Compound  Space group  Case  experiment  Functional  Remark  Result
hexagonal SnO2  P6222, #180  -  SnO2 (P42/mnm): band gap = 3.7 eV (n-type)  DFT-HSE06  -  calculated electronic band gap 3.7 eV
NiO  -  sheet, -0.75% biaxial strain in its plane  -  rigid-ion Morse (force field)  -  strain energy per atom 2.502 meV/atom; mean in-plane 2D stress (positive = tensile) -1.359 N/m
monoclinic ordered Zr0.25Ti0.75Si  Pm, #6  -  -  optB88-vdW  doubtful: it includes the strain energy of another functional's geometry  E_form -0.7 eV atom⁻¹
rhombohedral Au2O3I  R-3m, #166  -  -  SevenNet-0 (machine-learned potential)  -  E_form 0.0 eV atom⁻¹
monoclinic HfMoO4  Pc, #7  -  -  DFT-PBEsol  -  DOS within ~0.4 eV of E_F 0.388 states/eV per atom
BN  -  two-dimensional crystal  -  DFT-PBE  without LO-TO splitting  highest phonon wavenumber at q = 0 (without LO–TO splitting) 1345 cm-1
rhombohedral ordered LiTa0.5Nb0.5O3  R3, #146  -  -  DFT-PBEsol  -  length of lattice vector a 5.138 Å; c-axis length 13.79 Å; crystallographic density D_x 6.062 g/cm3; mean nearest-neighbour distance 1.932 Å; shortest O–X distance (X in the first shell) 1.898 Å; largest O–ligand distance in the first coordination shell 2.277 Å
double perovskite Ba2YTaO6  Fm-3m, #225  under 2.5 GPa  Ba2YTaO6 (Fm-3m) at ambient pressure: band gap = 4.6 eV (powder, diffuse reflectance)  DFT (LDA)  -  calculated E_g (direct) 3.489 eV
Ba2SrTi3O9  Cmmm  -  -  rigid-ion Morse (force field)  -  cell volume per atom 13 A^3/atom
triclinic Zr7P4O8  P-1, #2  -  -  DFT-r2SCAN  -  length of lattice vector a 6.482 Å; lattice parameter b 6.739 Å; c-axis length 7.793 Å; crystallographic density D_x 4.818 g/cm3; mean nearest-neighbour distance 2.202 Å; shortest P–X distance (X in the first shell) 2.554 Å
tetragonal ordered Sc0.5In0.5N  P4/mmm, #123  +1.5% [001] uniaxial strain  -  DFT-PBE  without LO-TO splitting  highest phonon wavenumber at q = 0 (without LO–TO splitting) 468 cm-1
PtBiSb  R3  -1.5% biaxial strain in the (0001) plane  -  PET-MAD-S 1.6 (machine-learned potential)  -  strain energy per atom 5.680 meV/atom; average in-plane stress (tensile positive) -2.540 GPa